orthorhombic Sc5Si2Te (Fmmm, No. 69), Se_Te, 1 in 4
functional: PBEsol
energy of substitution: -0.3 eV

(010)-oriented orthorhombic TaVGe surface (Pnma, No. 62), 3.4 Å film
functional: r2SCAN
average nearest-neighbor distance ⟨d_NN⟩: 2.414 angstrom
geometric slab thickness excluding atomic radii: 2.307 angstrom
minimum distance between any two atoms: 2.151 angstrom

KCuH2 (C2/m), neutral Cu vacancy, 32-atom cell
functional: r²SCAN+D3(BJ)-ATM
remark: doubtful
net spin magnetic moment per cell: 0.332 μ_B
largest local spin magnetic moment μ_spin: 0.070 μ_B

Mg5TiIr6, (001) thin film, about 13 Å thick ({110} on the underlying cubic axes)
functional: r2SCAN
mean density of states in a window of roughly ±0.2 eV centred on E_F: 0.437 states/eV per atom

Sc3Hf3MnTeSe (P-6)
functional: PBEsol
cell volume per atom: 20 A^3/atom

trigonal MnTe2 (P-3m1, No. 164), Al_Mn, 1 in 9
functional: r²SCAN+rVV10
mean density of states in a window of roughly ±0.4 eV centred on E_F: 0.397 states/eV per atom
spin polarization P close to the Fermi level: 52.36 %
net spin magnetic moment per cell: 24.59 μ_B
largest local spin magnetic moment μ_spin: 3.748 μ_B

(11-20)-oriented hexagonal GdB2 surface (P6/mmm, No. 191), 6.5 Å film
functional: PBEsol
average nearest-neighbor distance ⟨d_NN⟩: 1.931 angstrom
geometric slab thickness excluding atomic radii: 5.511 angstrom
minimum distance between any two atoms: 1.572 angstrom

monoclinic Ga2Te4S (C2/m, No. 12)
functional: r²SCAN+D3(BJ)
enthalpy of formation: -0.2 eV atom⁻¹

Ti2In5 (P4/mbm)
functional: PBEsol
mean density of states in a window of roughly ±0.4 eV centred on E_F: 0.668 states/eV per atom

orthorhombic Sr4Al5Ga (Amm2, No. 38)
functional: HSE06
calculated energy band gap: 0.0 eV

monoclinic Cr3Rh4 (C2/m, No. 12)
functional: PBEsol
mean density of states in a window of roughly ±0.4 eV centred on E_F: 1.203 states/eV per atom
isotropic shear modulus μ (Hill approximation): 127.1 GPa
Hill Young's modulus E_H: 330.6 GPa
ν (Hill average): 0.301

orthorhombic RbKAu2S2 (Amm2, No. 38), As_S (6-fold site), 1 in 8
functional: HSE06
calculated maximum bandgap in the neighbourhood of the Fermi energy: 1.455 eV
calculated E_LUMO − E_HOMO: 1.208 eV
net spin magnetic moment per cell: 1 μ_B
largest local spin magnetic moment μ_spin: 0.354 μ_B

tetragonal BeCd3Te4 (I-42m, No. 121)
functional: LDA
calculated maximum bandgap in the neighbourhood of the Fermi energy: 0.982 eV
calculated E_LUMO − E_HOMO: 0.982 eV

orthorhombic SrSnO3 (Imma, No. 74)
functional: r²SCAN0
calculated maximum bandgap in the neighbourhood of the Fermi energy: 4.995 eV
calculated E_LUMO − E_HOMO: 4.995 eV
experimental value: SrSnO3 (Pnma): band gap = 3.9 eV (powder, 295 K, UV-Vis-NIR reflectance)

monoclinic Cd4Se3Te (Pm, No. 6), V_Se× (site 3 of 3), 32-atom cell, from the pure elements
functional: PBEsol
formation energy E_f: 2.7 eV

L10 CoPt (P4/mmm, No. 123), Si_Pt, 1 in 16
functional: r2SCAN
cell length a: 2.655 angstrom
length of lattice vector c: 3.774 angstrom
average nearest-neighbor distance at the 12-coordinate dopant site: 2.630 angstrom
ΔV_atom/V_atom: -0.308 %